First-principles data

Tl2ZrS3 in P2_1/m by r2SCAN+rVV10 -> unit-cell parameter a 7.896 angstrom, unit-cell edge length b 3.772 angstrom, unit cell dimension c 10.27 angstrom; vs measured: a = 7.916, b = 3.765, c = 10.275 Å (on the paper's own axes)
CaYPt4Sn2 in P-6m2, neutral Pt vacancy (VPt) (next to 1 Ca, 4 Pt, 3 Sn and 3 Y), 32-atom simulation cell, with respect to the elemental phases by LAK (remark: doubtful: it includes the strain energy of another functional's geometry) -> ΔEf 1.29 eV
WMoSSe3 in P2_1/m, sheet, number of layers: 1 by r2SCAN+D3(BJ) -> cleavage energy 0.44 J m⁻²
SnGeS2Se2 in P2_1/m, sheet, number of layers: 1 by DFT-r2SCAN (remark: doubtful) -> electron affinity χ 5.74 eV
alpha-trisilicon tetranitride, substitutional Re impurity at the Si site (ReSi) (site 1 of 2), 1/12 substitution by DFT-HSE06 (remark: doubtful) -> highest spin magnetic moment among all atomic sites 0.490 μ_B
CaFe2C2 in Fddd by DFT-PBEsol -> electronic DOS in a window of about ±0.4 eV centered on the Fermi energy 0.364 states/eV per atom
B2 PdIn, substitutional Al impurity at the In site (AlIn), 1/16 substitution by DFT (LDA) (remark: doubtful: it includes the strain energy of another functional's geometry) -> substitution energy E_sub -0.55 eV
Ti2Nb5Mo in I4/mmm, substitutional W impurity at the Nb site (WNb) (14-fold site), 1/20 substitution by DFT-PBEsol -> substitution energy E_sub -0.04 eV